Computed values

TiVO4 (Cmmm) by DFT-PBE => V/N 10.4 Å^3/atom
Ta2O5 (Cmmm) by MACE-MPA-0+D3(BJ) (machine-learned potential) => V/N 14.1 Å^3/atom; vs measured: Ta2O5 (Pmmm): volume 12.73 Å³/atom (diffraction)
HfPtSi (No. 62) by DFT-PBEsol => V/N 15.7 Å^3/atom; vs measured: volume 15.91 Å³/atom (diffraction)
In2Al4Ga2As5N3 (Pm) by DFT-PBEsol => V/N 18.5 Å^3/atom